WC-type VN (P-6m2); PET-OMAD-S (machine-learned potential); volume: 8.3 Å³ per atom [observed: VN (Fm-3m): volume = 8.77 Å³/atom (diffraction)]
ordered Sn₀.₂₅Ge₀.₁₂₅Si₀.₆₂₅ (Pm); r²SCAN; volume: 23.8 Å³ per atom
ordered Ge₀.₂₅Si₀.₇₅ (R3m), under 0.5 GPa; Tersoff (force field) (remark: without LO-TO splitting); top optical phonon: 522 cm⁻¹ [observed: Ge0.25Si0.75 (diamond-type random alloy, Fd-3m): highest zone-centre phonon = 502 cm⁻¹ (film, 300 K, Raman scattering)]
TiGeO₄ (Cmmm); HSE; calculated smallest direct gap: 2.843 eV
ordered W₀.₇₅Mo₀.₂₅S₀.₅Te₁.₅ (Pm); PBE+D3(BJ); volume: 23.0 Å³ per atom
ordered Sc₀.₈₇₅In₀.₁₂₅N (R3̄m), shear strain of +3.38% between the [0001] and [11̄00] directions; revPBE; calculated smallest direct gap: 1.124 eV
Zn₃HgMg₂S₆ (P3m1); MACE-MPA-0+D3(BJ) (machine-learned potential); lowest optical phonon at the zone centre (negative if imaginary): 26.09 cm⁻¹
ordered Si₁.₅Ge₀.₅C (C222₁); GGA-PBE; energy of formation: 0.19 eV per atom
ordered RbTa₀.₅Nb₀.₅O₃ (Pm), lattice fixed to that of K₂TaNbO₆; GGA-PBEsol; mean electron mass: 0.43 electron masses
SnPbPF (Amm2); PET-MAD-S 1.6 (machine-learned potential) (remark: doubtful: it relaxed to a cell whose proportions differ from the given one's by over 8%); energy of formation: -0.68 eV per atom
NiO, sheet; GGA-PBE; work function: 4.78 eV
CaCdF4 (R-3m), +1.5% biaxial strain in the (10-10) plane; DFT-LDA; energy relative to the unstrained cell: 2.750 meV/atom; mean in-plane stress, positive in tension: 2.352 GPa
ordered Hf₀.₅Zr₀.₅O₂ (Cmmm); GGA-PBEsol; energy of formation: -3.54 eV per atom
Zr₂SrPbO₆ (Cmmm); SevenNet-0+D3(BJ) (machine-learned potential); volume: 14.3 Å³ per atom
SnPb (R3̄m), initial structure: CuPt type; r²SCAN; energy of formation: 0.13 eV per atom
BiCuTe₂ (R3̄m), under 6 GPa; GGA-PBEsol; volume: 23.7 Å³ per atom
niobium iron antimonide half-Heusler; HSE; calculated smallest direct gap: 2.005 eV
ordered HgS₀.₅Se₀.₅ (R3m); GGA-PBEsol (remark: without LO-TO splitting); top optical phonon: 244 cm⁻¹
ordered In₀.₂₅Ga₀.₇₅Se (P3m1), biaxially strained by -1% in the (0001) plane; PBE+D3(BJ); lattice constant a: 3.795 Å; lattice constant c: 16.16 Å; density: 5.273 g/cm³; mean distance to the nearest neighbour: 2.506 Å; shortest distance from Ga to its first shell of neighbours: 2.444 Å; longest distance from Ga to its first shell of neighbours: 2.617 Å
TiWO₄ (Cmmm), biaxially strained by -1.5% in the (001) plane; GGA-PBEsol; density of states within about 0.2 eV of the Fermi level: 0.588 states/eV per atom; energy relative to the unstrained cell: 6.971 meV/atom; mean in-plane stress, positive in tension: -6.508 GPa
PbK₂SiTe₄ (C2/m); GGA-PBE; volume: 34.3 Å³ per atom
In₂Ag₂Au (Aea2), under 8 GPa; r²SCAN; longest distance from Ag to its first shell of neighbours: 3.114 Å; change in volume: -8.426 %
In3GaSe3S, sheet; HSE06@PBE; calculated smallest direct gap: 2.299 eV
wurtzite InN (P63mc); SevenNet-0 (machine-learned potential); volume: 16.1 Å³ per atom [observed: volume = 15.39 Å³/atom (diffraction)]